CdHgAsI (space group R3m, No. 160) by LDA -> lattice constant a 4.438 Å, unit-cell parameter c 22.24 Å, ρ 6.759 g/cm^3, mean nearest-neighbour distance 2.634 Å, shortest center-to-vertex distance in the Cd coordination polyhedron 2.517 Å, largest Cd–ligand distance in the first coordination shell 2.517 Å
RuCoAl (space group Cmcm, No. 63) by PBEsol -> lattice constant a 4.178 Å, lattice parameter b 8.469 Å, unit-cell parameter c 4.241 Å, ρ 8.277 g/cm^3, mean nearest-neighbour distance 2.450 Å, shortest center-to-vertex distance in the Ru coordination polyhedron 2.471 Å
ordered InGa0.5Al0.5O3 (space group Cm, No. 8), +1% equibiaxial strain in (100) by PBE -> lattice constant a 12.52 Å, lattice parameter b 3.271 Å, unit-cell parameter c 6.090 Å, ρ 5.692 g/cm^3, mean nearest-neighbour distance 1.932 Å, shortest center-to-vertex distance in the Ga coordination polyhedron 1.932 Å
TaWSe2Te2 (space group P-6m2, No. 187), -0.75% equibiaxial strain in (0001) by PBE+D3(BJ) -> lattice constant a 3.369 Å, unit-cell parameter c 13.58 Å, ρ 9.675 g/cm^3, mean nearest-neighbour distance 2.671 Å, shortest center-to-vertex distance in the Te coordination polyhedron 2.787 Å, largest Te–ligand distance in the first coordination shell 2.787 Å
ZrPtSi4 (space group Amm2, No. 38), at a pressure of 12 GPa by PBEsol -> lattice constant a 4.052 Å, lattice parameter b 3.469 Å, unit-cell parameter c 12.06 Å, ρ 7.812 g/cm^3, mean nearest-neighbour distance 2.568 Å, shortest center-to-vertex distance in the Zr coordination polyhedron 2.703 Å
Sb4OSe4Te (space group Cm), -1.5% biaxial strain in the (100) plane by PBE+D3(BJ) -> lattice constant a 19.98 Å, lattice parameter b 3.908 Å, unit-cell parameter c 6.705 Å, ρ 6.057 g/cm^3, mean nearest-neighbour distance 2.633 Å, shortest center-to-vertex distance in the Te coordination polyhedron 2.930 Å
CoNiBr4, sheet by PBEsol -> lattice constant a 3.585 Å, lattice parameter b 6.302 Å, mean nearest-neighbour distance 2.506 Å, thickness t measured between outermost atomic centres 2.836 Å
InBAsSb (space group Pmm2, No. 25) by r²SCAN -> lattice constant a 3.492 Å, lattice parameter b 4.089 Å, unit-cell parameter c 6.393 Å, ρ 5.862 g/cm^3, mean nearest-neighbour distance 2.301 Å, shortest center-to-vertex distance in the In coordination polyhedron 2.645 Å
MoCr2Si6 (space group C222), +1% biaxial strain in the (010) plane by PBEsol -> lattice constant a 4.516 Å, lattice parameter b 7.668 Å, unit-cell parameter c 6.470 Å, ρ 5.461 g/cm^3, mean nearest-neighbour distance 2.484 Å, shortest center-to-vertex distance in the Cr coordination polyhedron 2.464 Å
ordered MgSe0.25Te0.75 (space group P3m1, No. 156) by LDA -> lattice constant a 4.433 Å, unit-cell parameter c 14.39 Å, ρ 3.791 g/cm^3, mean nearest-neighbour distance 2.676 Å, shortest center-to-vertex distance in the Se coordination polyhedron 2.543 Å, largest Se–ligand distance in the first coordination shell 2.634 Å
Ni3Au (space group R-3m) by PBEsol -> lattice constant a 2.638 Å, unit-cell parameter c 24.64 Å, ρ 12.52 g/cm^3, mean nearest-neighbour distance 2.472 Å, shortest center-to-vertex distance in the Ni coordination polyhedron 2.417 Å, largest Ni–ligand distance in the first coordination shell 2.700 Å
Zr6Co7Sn16 (space group Fm-3m, No. 225) by PBE -> lattice constant a 13.18 Å
Ga2Al3BN6 (space group Cm, No. 8) by PBEsol -> lattice constant a 11.27 Å, lattice parameter b 3.050 Å, unit-cell parameter c 7.171 Å, ρ 4.389 g/cm^3, mean nearest-neighbour distance 1.787 Å, β angle of the conventional unit cell 104.6 deg
Ti2P (space group P-62m, No. 189) by PBEsol -> lattice constant a 6.556 Å, unit-cell parameter c 3.465 Å, ρ 4.894 g/cm^3, mean nearest-neighbour distance 2.499 Å [experimental value: a = 6.715, c = 3.462 Å (Fe2P type); Ti2P (phase not stated): density 4.67 g/cm³ (X-ray)]
MgSn2O3, sheet by LDA -> lattice constant a 5.389 Å, lattice parameter b 16.09 Å, mean nearest-neighbour distance 2.035 Å, thickness t measured between outermost atomic centres 2.362 Å, shortest center-to-vertex distance in the O coordination polyhedron 1.956 Å, largest O–ligand distance in the first coordination shell 2.225 Å
orthorhombic germanium(II) sulfide by rVV10 -> lattice constant a 10.82 Å, lattice parameter b 3.727 Å, unit-cell parameter c 4.408 Å, ρ 3.910 g/cm^3, mean nearest-neighbour distance 2.488 Å, min. NN distance for Ge 2.488 Å [experimental value: a = 10.481, b = 3.646, c = 4.299 Å (diffraction, on the paper's own axes), density 4.2 g/cm³ (orthorhombic, B16 type)]
InAuNiSn (space group P3m1, No. 156) by PBEsol -> lattice constant a 4.127 Å, unit-cell parameter c 5.207 Å, ρ 10.58 g/cm^3, mean nearest-neighbour distance 2.612 Å
CoCuTe3 (space group C2/m, No. 12), -1% equibiaxial strain in (001) by rev-vdW-DF2 -> lattice constant a 6.641 Å, lattice parameter b 3.839 Å, unit-cell parameter c 17.28 Å, ρ 7.683 g/cm^3, mean nearest-neighbour distance 2.571 Å, shortest center-to-vertex distance in the Co coordination polyhedron 2.337 Å
MnCoB2 (space group Pmn21, No. 31), [001] axis strained uniaxially by +1.2% by PBE -> lattice constant a 3.014 Å, lattice parameter b 5.283 Å, unit-cell parameter c 4.060 Å, ρ 6.960 g/cm^3, mean nearest-neighbour distance 1.970 Å, shortest center-to-vertex distance in the B coordination polyhedron 1.820 Å
Mg5ZrCr4O15 (space group Pmm2) by PBE+U -> lattice constant a 3.874 Å, lattice parameter b 18.22 Å, unit-cell parameter c 4.552 Å
Mo2FeCo3Ga2 (space group Pn-3m, No. 224) by PBE -> lattice constant a 5.888 Å
ordered Ge0.2Si0.8C (space group I-4m2, No. 119), [110] axis strained uniaxially by +2.4% by PBEsol -> lattice constant a 3.140 Å, unit-cell parameter c 21.84 Å, ρ 3.781 g/cm^3, mean nearest-neighbour distance 1.905 Å, shortest center-to-vertex distance in the Si coordination polyhedron 1.894 Å, largest Si–ligand distance in the first coordination shell 1.903 Å
Ti3C2Ge MAX phase, at a pressure of 3 GPa by r²SCAN -> lattice constant a 3.074 Å, unit-cell parameter c 17.72 Å, ρ 5.503 g/cm^3, mean nearest-neighbour distance 2.205 Å, shortest center-to-vertex distance in the Ge coordination polyhedron 2.727 Å, largest Ge–ligand distance in the first coordination shell 3.074 Å [experimental value: Ti3C2Ge (P63/mmc) at ambient pressure: a = 3.09, c = 17.76 Å, density 5.55 g/cm³]
Cd3Sn2Se2Te3 (space group I4mm), at 2 GPa by PBE -> lattice constant a 4.263 Å, unit-cell parameter c 30.04 Å, ρ 6.785 g/cm^3, mean nearest-neighbour distance 2.913 Å, average distance from the Cd site to the atoms in its nearest-neighbour shell 2.964 Å
marcasite-type ruthenium diantimonide by r²SCAN -> lattice constant a 5.976 Å, lattice parameter b 6.714 Å, unit-cell parameter c 3.214 Å, ρ 8.875 g/cm^3, mean nearest-neighbour distance 2.643 Å [experimental value: a = 5.951, b = 6.674, c = 3.179 Å (X-ray diffraction, on the paper's own axes), density 9.063 g/cm³ (loellingite, 298 K)]
cadmium metastannate (space group C2/m, No. 12) by PBEsol -> lattice constant a 11.98 Å, lattice parameter b 3.257 Å, unit-cell parameter c 7.339 Å, ρ 6.758 g/cm^3, mean nearest-neighbour distance 2.058 Å, β angle of the conventional unit cell 106.7 deg [experimental value: CdSnO3 (perovskite type, Pnma): density 7.615 g/cm³ (X-ray cell volume)]
ordered Zr0.5Ti0.5Ge0.5Si1.5 (space group C2, No. 5), -1% equibiaxial strain in (001) by LDA -> lattice constant a 4.890 Å, lattice parameter b 8.354 Å, unit-cell parameter c 5.007 Å, ρ 5.500 g/cm^3, mean nearest-neighbour distance 2.588 Å, shortest center-to-vertex distance in the Si coordination polyhedron 2.570 Å
ordered In0.25Ga0.25Al0.5N (space group P-42m, No. 111) by PBE -> lattice constant a 4.598 Å, unit-cell parameter c 4.593 Å, ρ 5.036 g/cm^3, mean nearest-neighbour distance 1.960 Å
Ge3Si3N8 (space group Pm), +1.2% biaxial strain in the (100) plane by PBE -> lattice constant a 7.873 Å, lattice parameter b 3.062 Å, unit-cell parameter c 7.999 Å, ρ 4.122 g/cm^3, mean nearest-neighbour distance 1.785 Å, shortest center-to-vertex distance in the Si coordination polyhedron 1.747 Å
Cd2Zr2P3Cl3 (space group C2/m) by PBE+D3(BJ) -> lattice constant a 17.80 Å, lattice parameter b 3.749 Å, unit-cell parameter c 6.763 Å, ρ 4.485 g/cm^3, mean nearest-neighbour distance 2.576 Å, β angle of the conventional unit cell 95.78 deg
NiClI (space group R3m, No. 160), at a pressure of 4 GPa by PBE+D3(BJ) -> lattice constant a 3.602 Å, unit-cell parameter c 17.02 Å, ρ 5.756 g/cm^3, mean nearest-neighbour distance 2.486 Å, shortest center-to-vertex distance in the I coordination polyhedron 2.614 Å, largest I–ligand distance in the first coordination shell 2.614 Å
Hf2Si3C5 (space group P3m1, No. 156), +1% equibiaxial strain in (11-20) by PBEsol -> lattice constant a 3.276 Å, unit-cell parameter c 13.67 Å, ρ 6.604 g/cm^3, mean nearest-neighbour distance 1.962 Å, shortest center-to-vertex distance in the Si coordination polyhedron 1.864 Å, largest Si–ligand distance in the first coordination shell 1.990 Å